HSE06 gives a substitutional Fe impurity at the Mo site (FeMo) (site 2 of 2) in a sheet of Nb₂WMo₂S₁₀ (1 out of 4) a calculated widest gap in the density of states around EF of 0.757 eV and a calculated energy of the lowest unoccupied state relative to the highest occupied state of 0.080 eV. DSH gives ordered chalcopyrite zinc tin phosphide a calculated widest gap in the density of states around EF of 1.786 eV and a calculated energy of the lowest unoccupied state relative to the highest occupied state of 1.786 eV. As measured, it has a band gap of 1.66 eV (298 K, direct). HSE06 gives a neutral Al vacancy (VAl) (next to 1 As and 3 Sb) in Ga₂AlAsSb₂ in Pm, No. 6 (24-atom simulation cell) a calculated widest gap in the density of states around EF of 0.277 eV and a calculated energy of the lowest unoccupied state relative to the highest occupied state of 0.000 eV. N12-SX gives chalcopyrite-type CuPN₂ a calculated widest gap in the density of states around EF of 3.191 eV and a calculated energy of the lowest unoccupied state relative to the highest occupied state of 3.191 eV. r2SCAN gives a substitutional Cd impurity at the Ga site (CdGa) (site 6 of 6) in Ga₃PAsSb in Pm, No. 6 (1 out of 12) a calculated widest gap in the density of states around EF of 0.304 eV and a calculated energy of the lowest unoccupied state relative to the highest occupied state of 0.000 eV. optB86b-vdW gives a substitutional Sn impurity at the Ge site (SnGe) in clinopyroxene magnesium metagermanate (1 out of 8) a calculated widest gap in the density of states around EF of 2.548 eV and a calculated energy of the lowest unoccupied state relative to the highest occupied state of 2.548 eV. When undoped MgGeO3 (Pbca) is measured, the optical gap is 5.68 eV (polycrystal, 295 K, diffuse reflectance). r2SCAN+rVV10 predicts that a substitutional Ag impurity at the Au site (AgAu) in Rb₃AuSn₄ in Pmmn, No. 59 (1 out of 4) has a calculated widest gap in the density of states around EF of 0.663 eV and a calculated energy of the lowest unoccupied state relative to the highest occupied state of 0.663 eV. HSE06 gives a neutral Te vacancy (VTe) in CsCrTe₂ in R3̄m, No. 166 (28-atom simulation cell) a calculated widest gap in the density of states around EF of 0.543 eV, a calculated energy of the lowest unoccupied state relative to the highest occupied state of 0.000 eV, a total spin moment ms of the cell of 23 μB and a largest local magnetic moment (spin contribution) of 3.715 μB. sX-LDA predicts that Zn₈S₅Se₂Te in P3m1, No. 156 has a calculated widest gap in the density of states around EF of 0.870 eV and a calculated energy of the lowest unoccupied state relative to the highest occupied state of 0.870 eV. HSE06 gives a substitutional Sr impurity at the Y site (SrY) in YWB₄ in Pbam, No. 55 (1 out of 8) a calculated widest gap in the density of states around EF of 0.229 eV and a calculated energy of the lowest unoccupied state relative to the highest occupied state of 0.000 eV. HSE06 gives a 2D slab of CaPb₂O₂Cl₂ a calculated widest gap in the density of states around EF of 4.150 eV and a calculated energy of the lowest unoccupied state relative to the highest occupied state of 4.150 eV. HSE06 gives a substitutional Br impurity at the Se site (BrSe) (next to 4 Cd) in Cd₇HgS₆Se₂ in P3m1, No. 156 (1 out of 6) (remark: doubtful) a calculated widest gap in the density of states around EF of 0.529 eV. r2SCAN gives a substitutional Sc impurity at the Hf site (Sc_Hf) in hafnium pyrovanadate (HfV₂O₇) in Pa3̄, No. 205 (1 out of 4) a calculated widest gap in the density of states around EF of 2.964 eV and a calculated energy of the lowest unoccupied state relative to the highest occupied state of 0.000 eV. HSE06 predicts that a substitutional N impurity at the O site (NO) (site 1 of 3) in GeGa₂O₄ in Ama2, No. 40 (1 out of 24) has a calculated widest gap in the density of states around EF of 2.180 eV, a calculated energy of the lowest unoccupied state relative to the highest occupied state of 2.150 eV, a total spin moment ms of the cell of 1 μB and a largest local magnetic moment (spin contribution) of 0.663 μB. r2SCAN predicts that neutral antisite Bi on the La sublattice (BiLa) in LaBiO₂Te in I4mm, No. 107 (25-atom simulation cell) has a calculated widest gap in the density of states around EF of 1.143 eV and a calculated energy of the lowest unoccupied state relative to the highest occupied state of 1.143 eV. HSE06 gives a neutral Te vacancy (VTe) (site 1 of 6) in Zn₇SeTe₆ in R3m, No. 160 (42-atom simulation cell) a calculated widest gap in the density of states around EF of 1.651 eV and a calculated energy of the lowest unoccupied state relative to the highest occupied state of 1.651 eV. HSE06 predicts that LiLa₂FeO₆ in R3̄, No. 148 (remark: not the ground state) has a calculated widest gap in the density of states around EF of 2.416 eV, a calculated energy of the lowest unoccupied state relative to the highest occupied state of 2.416 eV and a largest local magnetic moment (spin contribution) of 2.794 μB. HSE06 predicts that a substitutional Ge impurity at the In site (GeIn) (site 1 of 4) in In₂AlAs₃ in P1, No. 1 (1 out of 12) has a calculated widest gap in the density of states around EF of 0.751 eV and a calculated energy of the lowest unoccupied state relative to the highest occupied state of 0.000 eV. DSH predicts that a substitutional Co impurity at the Ge site (CoGe) in scheelite-type hafnium germanate (1 out of 8) (remark: doubtful: the run may have ended in a false, metastable or unconverged electronic or spin state) has a calculated widest gap in the density of states around EF of 3.651 eV, a calculated energy of the lowest unoccupied state relative to the highest occupied state of 1.443 eV, a total spin moment ms of the cell of 3 μB and a largest local magnetic moment (spin contribution) of 3.233 μB. PBEsol+SOC predicts that a substitutional Al impurity at the Ta site (AlTa) in tantalum pentoxide (Ta₂O₅) in Pmmn, No. 59 (x_Al = 25%) has a calculated widest gap in the density of states around EF of 1.149 eV and a calculated energy of the lowest unoccupied state relative to the highest occupied state of 0.000 eV. Measurements on undoped Ta2O5 (phase not stated) find a band gap of 3.9 eV. PBEsol predicts that a substitutional Sb impurity at the Te site (Sb_Te) (next to 3 Cu and 1 V) in Cu₆TaVTe₈ in P4̄m2, No. 115 (x_Sb = 6.25%) has a calculated widest gap in the density of states around EF of 0.531 eV and a calculated energy of the lowest unoccupied state relative to the highest occupied state of 0.000 eV. rVV10 predicts that a substitutional P impurity at the Se site (PSe) (3-fold site) in PbCdSe₂ in R3m, No. 160 (1 out of 14) has a calculated widest gap in the density of states around EF of 0.828 eV and a calculated energy of the lowest unoccupied state relative to the highest occupied state of 0.000 eV. HISS gives a substitutional Fe impurity at the Cd site (FeCd) in chalcopyrite cadmium silicon phosphide (1 out of 10) a calculated widest gap in the density of states around EF of 2.147 eV, a calculated energy of the lowest unoccupied state relative to the highest occupied state of 2.147 eV, a total spin moment ms of the cell of 4 μB and a largest local magnetic moment (spin contribution) of 3.568 μB. Measurements on undoped CdSiP2 (I-42d) find a band gap of 2.2 eV. r2SCANh gives Se substituting for Te (site 1 of 3) in MgTe in R3m (1 in 21) a calculated widest gap in the density of states around EF of 3.606 eV and a calculated energy of the lowest unoccupied state relative to the highest occupied state of 3.606 eV. Experimentally, undoped MgTe (phase not stated) has a band gap of 3.5 eV (approximate). GAM gives Cu substituting for Sn in SnO in Pca21 (1 in 16) a calculated widest gap in the density of states around EF of 1.565 eV and a calculated energy of the lowest unoccupied state relative to the highest occupied state of 0.000 eV. In the lab, undoped SnO (P4/nmm) shows a band gap of 0.7 eV. r2SCANh predicts that a substitutional Si impurity at the Ga site (SiGa) (site 1 of 2) in Cs₃GaP₂ in P2₁/c, No. 14 (1 out of 8) (remark: doubtful) has a calculated widest gap in the density of states around EF of 0.898 eV. HSE06+D3(BJ) gives a substitutional Pb impurity at the Sn site (PbSn) (site 3 of 5) in CdSn₅O₆ in P1, No. 1 (1 out of 15) a calculated widest gap in the density of states around EF of 0.944 eV and a calculated energy of the lowest unoccupied state relative to the highest occupied state of 0.944 eV. r2SCANh predicts that a substitutional Sn impurity at the In site (SnIn) in CsPbInCl₆ in P312, No. 149 (x_Sn = 16.7%) has a calculated widest gap in the density of states around EF of 1.809 eV, a calculated energy of the lowest unoccupied state relative to the highest occupied state of 1.105 eV, a total spin moment ms of the cell of 1 μB and a largest local magnetic moment (spin contribution) of 0.342 μB. WC gives a substitutional Zn impurity at the In site (ZnIn) (next to 2 As and 2 Sb) in In₃Al₃As₄Sb₂ in P2, No. 3 (1 out of 6) a calculated widest gap in the density of states around EF of 0.415 eV and a calculated energy of the lowest unoccupied state relative to the highest occupied state of 0.000 eV. MS-PBEl predicts that Pb₇S₃Se₄ in C2/m, No. 12 has a calculated widest gap in the density of states around EF of 0.510 eV and a calculated energy of the lowest unoccupied state relative to the highest occupied state of 0.510 eV. HSE06 gives GaAl₄As₂Sb₃ in R3m, No. 160 a calculated widest gap in the density of states around EF of 0.982 eV and a calculated energy of the lowest unoccupied state relative to the highest occupied state of 0.982 eV. r2SCAN gives a substitutional Ca impurity at the Ba site (CaBa) (14-fold site) in BaGe₂P₂ in P4₂mc, No. 105 (1 out of 8) a calculated widest gap in the density of states around EF of 0.820 eV and a calculated energy of the lowest unoccupied state relative to the highest occupied state of 0.820 eV.